Calculated properties

Cr6CSb2N (space group Fm-3m) / DFT-PBE / net moment 0.0 μB per atom
CsLiMoO4 (space group F-43m) / DFT-HSE06 / theoretical least direct gap 6.12 eV [observed: optical gap 4.2 eV (single crystal, optical absorption edge)]
Ba2SrWO6 (space group #146) / DFT-r2SCAN / energy of formation -2.9 eV per atom
BiXeBr3 (space group #214) / DFT-r2SCAN / theoretical least direct gap 3.02 eV